First-principles data

- ScNi3B2 (No. 74): r2SCAN meta-GGA E_f -0.56 eV per atom
- Sb2(AsO4)(PO4) (No. 11): r2SCAN meta-GGA E_f -1.70 eV per atom
- V3H (No. 12): r2SCAN meta-GGA E_f -0.10 eV per atom
- Cs3Tl(TeO3)2 (No. 8): HSE06 hybrid DFT E_f -1.29 eV per atom
- silver diphosphide (AgP2) (No. 14): HSE06 hybrid DFT E_f -0.07 eV per atom [observed: formation enthalpy = -46.05 kJ/mol]
- Ti4Mo3Zn (No. 99): DFT (PBE) E_f -0.13 eV per atom
- BeCN2 (I-4m2): HSE06 hybrid DFT E_f -0.45 eV per atom
- LiBiTe2 (I41/amd): rev-vdW-DF2 E_f -0.49 eV per atom
- NiAs-type PtPb: r2SCAN meta-GGA E_f -0.31 eV per atom [observed: formation enthalpy = -69 kJ/mol, or -0.36 eV per atom (give or take 0.034, by direct synthesis calorimetry)]
- K2BaNi2P2 (C2/m): r2SCAN+rVV10 E_f -0.57 eV per atom
- Ti2TaC3 (No. 164): r2SCAN meta-GGA E_f -0.93 eV per atom
- Lu3In2Ga7O18 (No. 8): r2SCAN meta-GGA E_f -2.47 eV per atom